Simulation summary

| Crystal | Symmetry | Case | Functional | Theoretical bandgap [eV] | experiment |
|---|---|---|---|---|---|
| Ta10Al6B | P-31m | - | r2SCAN meta-GGA | 0.00 | - |
| 2H-MoS2 | P63/mmc | - | DD-r²SCANH with spin-orbit coupling | 1.42 | - |
| SnTiPb₁₈O₂₂ | I4 | no spin | HSE06+D3 | 2.42 | - |
| InNi₆Te₂ | I4mm | - | DFT (PBEsol) | 0.00 | - |
| AlZn₁₆Mg₇As₁₆ | C2/m | - | B3LYP | 0.00 | - |
| Ga4As2O9 | Pbam | - | HSE06 hybrid DFT | 4.90 | - |
| Ga2AlTe3 | C2/m | - | DD-r²SCANH with spin-orbit coupling | 2.23 | - |
| gamma-InSe | R3m | - | HSE06 hybrid DFT | 1.15 | band gap 1.35 eV (at an unstated temperature, from exciton peaks in transmission) |
| AlHf₄P | I422 | - | r2SCAN meta-GGA | 0.00 | - |
| TaTlS₃ | Pnma | - | HSE06 hybrid DFT | 0.93 | band gap 0.78 eV (chain structure of edge-sharing double octahedra, powder, optical measurement) |
| Be2SnSiP4 | I-4 | - | HSE06 hybrid DFT | 1.64 | - |
| SnCsS₃ | P-1 | - | r²SCAN+rVV10 | 2.00 | band gap 2.44 eV (triclinic) |
| Ta₃NaO₈ | C2/c | - | r2SCAN meta-GGA | 3.96 | - |
| PbCs₂Br₆ | Fm-3m | - | DD-RSH-CAM with spin-orbit coupling | 2.03 | - |
| CsCdP | P4/nmm | - | HSE06 hybrid DFT | 1.06 | - |
| Mg4ZnSe5 | P3m1 | - | HSE06 hybrid DFT | 2.96 | - |
| MgGa36N36 | P3m1 | no spin | r2SCAN meta-GGA | 0.00 | - |
| Mg₆BaGe₂ | P4/mmm | - | r2SCAN meta-GGA | 0.00 | - |
| MgCN₂ | R-3m | start: r²SCAN | GW (G0W0@r²SCAN) | 6.73 | - |
| LiBiZn14Ge16O48 | R3 | no spin | r²SCANh | 3.40 | - |
| GaGeO₃ | P-31m | start: r²SCAN | GW (G0W0@r²SCAN) | 4.76 | - |
| FeLu₈Ge₃O₂₀ | P1 | - | HSEsol | 2.48 | - |
| Ag₂OsSc₈ | C2/m | - | HSE06 hybrid DFT | 0.00 | - |
| Sn₂Ba₃S₇ | P2₁/c | - | r²SCAN+rVV10 | 2.67 | - |
| MgSnAs₂O₈ | C2/m | - | HSE06 hybrid DFT | 3.68 | - |
| Bi₃SbTe₆ | R3m | - | HSE06 hybrid DFT | 0.74 | - |
| MoIn₂₀Bi₁₁Se₄₈ | P1 | - | HSE06 hybrid DFT | 1.78 | - |
| GaLaSe₂ | Pm | - | r2SCAN meta-GGA | 0.79 | - |
| TiHf₃Sr₄O₁₂ | Im-3m | - | r²SCAN+rVV10 | 3.38 | - |
| rutile (TiO₂) | - | - | r²SCANh | 3.10 | band gap 3.05 eV (rutile, crystalline) |
| I-WCu₂S₄ | - | - | HSE06 hybrid DFT | 2.34 | optical gap 2.1 eV (roughly, at an unstated temperature, by diffuse reflectance, on a powder) |
| Cu₃BS₄ | I-42m | - | HSE06 hybrid DFT | 0.00 | - |